DFT results

Q: What does revPBE give for iron monosilicide (space group Fm-3m) (remark: not the ground state; doubtful: it includes the strain energy of another functional's geometry)?
A: The ΔHf is 0.3 eV per atom.
Experimentally, FeSi (P213) has a formation enthalpy of -19 kcal/mol (298 K).

Q: What does PET-OMat-S (machine-learned potential) give for BAl3As4 (space group Amm2) (Pm order)?
A: The cell volume per atom is 21 Å³/atom.

Q: What does HSE06 hybrid DFT give for Sn2ZnCd3SSe5 (space group P3m1)?
A: The calculated Eg is 1.1 eV.

Task: estimate the r2SCAN+D4 result for MgZnO2 (space group Cm) (Cm order with 54% unlike pairs) (remark: doubtful: it includes the strain energy of another functional's geometry).
Answer: E − E(Pmn21 ordering) -4.926 meV per atom

Q: What does PBE+D3(BJ) give for Sn3S4Se2 (space group C2/m) (C2/m order with 44% unlike pairs)?
A: The theoretical density is 5.049 g cm⁻³, the mean distance to the closest neighbouring atom is 2.608 Å, the a is 13.41 Å, the b lattice parameter is 3.723 Å, the unit-cell edge length c is 8.711 Å and the lattice parameter β (conventional cell) is 103.7 degrees.

Q: What does LAK give for AuReO4 (space group I41/a)?
A: The hole effective mass mh* harmonically averaged over directions is 1.687 mₑ.

Task: estimate the MACE-MPA-0 (machine-learned potential) result for K2MgZrO4 (space group F-43m) (remark: without LO-TO splitting).
Answer: highest-frequency Γ mode without LO–TO splitting 837 cm⁻¹

Q: What does rev-vdW-DF2 give for LiAuTaCl6 (space group R3)?
A: The ΔHf is -1.2 eV per atom.

Q: What does rigid-ion Morse (force field) give for TiSi2O6 (space group C2) (+0.75% biaxial strain in the (001) plane)?
A: The cell volume per atom is 15 Å³/atom.

Task: estimate the optB86b-vdW result for CuH4CoO4 (space group P-1).
Answer: largest single-site spin moment (m_max) 2.678 μB

Q: What does GGA-PBEsol give for Zr2HfTiO8 (space group Immm) (+1.6% biaxial strain in the (001) plane)?
A: The cell volume per atom is 12 Å³/atom.

Task: estimate the GLLB-SC result for In3AlP2As2 (space group Pmm2) (+3% biaxial strain in the (001) plane, other dimensions held).
Answer: calculated smallest direct gap 0.673 eV

Q: What does r2SCAN+SOC give for Ba2HfPbO6 (space group P4/mmm) (+2.4% uniaxial strain along [001])?
A: The electron effective mass m* is 0.20 mₑ.

Task: estimate the r2SCAN meta-GGA result for TiSiC2 (space group R3m) (+2% biaxial strain in the (0001) plane) (remark: without LO-TO splitting).
Answer: highest-frequency Γ mode without LO–TO splitting 755 cm⁻¹

Q: What does GGA-PBEsol give for calcium stannate (space group Pm-3m) (on the lattice of PbSnO3)?
A: The GH is 79.98 GPa, the VRH Young's modulus is 200.2 GPa, the C11 is 269.3 GPa, the C12 is 67.09 GPa and the C44 is 68.35 GPa.
In experiments on unstrained CaSnO3 (Pnma), the shear modulus is 89.3 GPa (powder, ultrasonic interferometry).

Task: estimate the GGA-PBEsol result for IrCoAl2 (space group P4/mmm) (+1.6% uniaxial strain along [100]).
Answer: DOS within ~0.2 eV of EF 0.308 states/eV per atom, mean magnitude of the group velocity on the Fermi surface 4.068 10⁵ m/s, spin polarization near EF 14.77 %, largest single-site spin moment (m_max) 0.265 μB, strain-induced change in total energy 2.668 meV per atom and uniaxial stress (tension positive) 4.236 GPa

Task: estimate the r2SCAN+rVV10 result for CuInF4 (space group R-3m).
Answer: largest single-site spin moment (m_max) 0.120 μB

Task: estimate the GGA-PBE result for GaAlSb2 (space group Cm).
Answer: DOS within ~0.2 eV of EF 0.398 states/eV per atom and mean magnitude of the group velocity on the Fermi surface 9.234 10⁵ m/s

Q: What does HSE06 hybrid DFT give for ZrTiO2S2 (space group Cmmm) (remark: doubtful: the step to a band edge, which was taken from another method's bands, may not hold here)?
A: The calculated Eg is 0.0 eV.

Task: estimate the WC result for Zn2AsI (space group R3m).
Answer: cell volume per atom 27 Å³/atom

Task: estimate the HSE06 hybrid DFT result for Cd3MnAs2I2 (space group P3m1) (spins alternating (10-10) planes).
Answer: net magnetization 0.0 μ_B/atom

Task: estimate the DFT-LDA result for ReRu3 (space group P6_3/mmc).
Answer: DOS within ~0.2 eV of EF 0.693 states/eV per atom

Q: What does MACE-MPA-0 (machine-learned potential) give for NbMnCoAl (space group F-43m)?
A: The bulk modulus B0 is 176 GPa.

Task: estimate the DFT-LDA result for Pd6GeSi2 (space group P-62m).
Answer: DOS within ~0.2 eV of EF 0.220 states/eV per atom